DFT results

* tetragonal TaMn2P2 (No. 139): PBEsol theoretical density 9.567 g/cm3, mean NN distance 2.304 Å, unit-cell parameter a 3.731 Å, c 8.799 Å, ⟨d⟩ from the Ta site to its 16 NNs 2.871 Å
* tetragonal ZnS (No. 136): PBEsol theoretical density 3.991 g/cm3, mean NN distance 2.296 Å, unit-cell parameter a 6.523 Å, c 3.811 Å, ⟨d⟩ from the Zn site to its 4 NNs 2.327 Å [measured: ZnS (phase not stated): density = 4.08 g/cm³ (CVD)]
* rhombohedral HgAg4As2 (No. 166): r²SCAN theoretical density 9.649 g/cm3, mean NN distance 2.744 Å, unit-cell parameter a 4.674 Å, c 21.34 Å, ⟨d⟩ from the Hg site to its 14 NNs 3.192 Å
* cubic Sc2GeTe4 (No. 227): r²SCAN theoretical density 4.931 g/cm3, mean NN distance 2.865 Å, unit-cell parameter a 12.19 Å, ⟨d⟩ from the Te site to its 4 NNs 2.914 Å
* trigonal SrRu2S6 (No. 162): r²SCAN theoretical density 4.670 g/cm3, mean NN distance 2.373 Å, unit-cell parameter a 6.622 Å, c 4.514 Å, ⟨d⟩ from the S site to its 2 NNs 2.341 Å
* monoclinic BaCaAl2O5 (No. 8): PBEsol theoretical density 4.643 g/cm3, mean NN distance 1.970 Å, unit-cell parameter a 7.847 Å, c 5.516 Å, conventional unit-cell parameter β 134.7 °, ⟨d⟩ from the Ba site to its 8 NNs 2.690 Å
* tetragonal V4TaIr5 (No. 123): r²SCAN theoretical density 15.81 g/cm3, mean NN distance 2.661 Å, unit-cell parameter a 2.774 Å, c 18.37 Å, ⟨d⟩ from the Ta site to its 12 NNs 2.804 Å
* trigonal Ti3Ru3C4 (No. 156): r²SCAN theoretical density 6.660 g/cm3, mean NN distance 2.041 Å, unit-cell parameter a 3.210 Å, c 13.83 Å, average distance from the Ru site to the atoms in its nearest-neighbour shell 2.179 Å
* cubic BaSrPbRuO6 (No. 216): r²SCAN (remark: not the ground state) theoretical density 7.146 g/cm3, mean NN distance 2.185 Å, unit-cell parameter a 8.363 Å, ⟨d⟩ from the Pb site to its 6 NNs 2.223 Å
* orthorhombic InGaAl2N3P (No. 44): r²SCAN theoretical density 4.630 g/cm3, mean NN distance 2.014 Å, unit-cell parameter a 6.718 Å, lattice parameter b 6.919 Å, c 9.615 Å
* tetragonal RbMnSb (No. 129): rev-vdW-DF2 theoretical density 4.817 g/cm3, mean NN distance 3.027 Å, unit-cell parameter a 4.609 Å, c 8.511 Å, ⟨d⟩ from the Sb site to its 4 NNs 2.749 Å [measured: a = 4.717 Å (powder, 9.9 K, neutron diffraction)]
* WHfO4 (P213): r²SCAN theoretical density 11.60 g/cm3, mean NN distance 2.054 Å, unit-cell parameter a 6.249 Å, ⟨d⟩ from the Hf site to its 3 NNs 2.216 Å
* tetragonal WNi4Ag3 (No. 139): r²SCAN theoretical density 11.36 g/cm3, mean NN distance 2.593 Å, unit-cell parameter a 3.915 Å, c 14.16 Å, ⟨d⟩ from the Ni site to its 12 NNs 2.683 Å
* rhombohedral Mg4Zn3O7 (No. 160): r²SCAN theoretical density 5.077 g/cm3, mean NN distance 2.107 Å, unit-cell parameter a 2.993 Å, c 51.26 Å
* Ni5InSn2 (R3m), at 2 GPa: r²SCAN theoretical density 9.080 g/cm3, mean NN distance 2.491 Å, ⟨d⟩ from the In site to its 8 NNs 2.783 Å
* tetragonal Fe6CoPd2Ni3 (No. 99): PBEsol theoretical density 9.306 g/cm3, mean NN distance 2.494 Å, unit-cell parameter a 2.577 Å, c 21.04 Å, ⟨d⟩ from the Pd site to its 12 NNs 2.624 Å
* tetragonal LaPd2Zn2 (No. 139): r²SCAN theoretical density 8.247 g/cm3, mean NN distance 2.688 Å, unit-cell parameter a 4.120 Å, c 11.45 Å, ⟨d⟩ from the Pd site to its 5 NNs 2.585 Å
* orthorhombic Cr2AgN (No. 59): PBEsol (remark: not the ground state) theoretical density 8.022 g/cm3, mean NN distance 2.136 Å, unit-cell parameter a 2.895 Å, lattice parameter b 3.852 Å, c 8.384 Å, ⟨d⟩ from the Ag site to its 12 NNs 2.835 Å
* monoclinic AlNi (No. 12): r²SCAN theoretical density 5.639 g/cm3, mean NN distance 2.396 Å, unit-cell parameter a 11.51 Å, lattice parameter b 3.948 Å, c 6.587 Å, conventional unit-cell parameter β 122.6 ° [measured: AlNi (Pm-3m): density = 5.86 g/cm³]
* VAu5As (P4/mmm): PBEsol (remark: not the ground state) theoretical density 14.71 g/cm3, mean NN distance 2.755 Å, unit-cell parameter a 4.080 Å, c 7.536 Å, average distance from the Au site to the atoms in its nearest-neighbour shell 2.890 Å
* Al3Mo13 (Amm2): r²SCAN theoretical density 8.910 g/cm3, mean NN distance 2.688 Å, unit-cell parameter a 6.320 Å, lattice parameter b 8.861 Å, c 8.840 Å, ⟨d⟩ from the Al site to its 14 NNs 2.912 Å
* tetragonal MgSn2Zn3O6 (No. 99): r2SCAN+rVV10 theoretical density 5.090 g/cm3, mean NN distance 2.037 Å, unit-cell parameter a 3.894 Å, c 11.91 Å, ⟨d⟩ from the Mg site to its 4 NNs 1.962 Å
* orthorhombic ordered YP0.25Sb0.75 (No. 65): r²SCAN theoretical density 5.553 g/cm3, mean NN distance 2.991 Å, unit-cell parameter a 8.627 Å, lattice parameter b 12.17 Å, c 4.285 Å, ⟨d⟩ from the P site to its 6 NNs 2.943 Å
* monoclinic Au2Ag2Ga (No. 15): r²SCAN theoretical density 13.15 g/cm3, mean NN distance 2.747 Å, unit-cell parameter a 9.843 Å, lattice parameter b 5.160 Å, c 7.443 Å, conventional unit-cell parameter β 114.8 °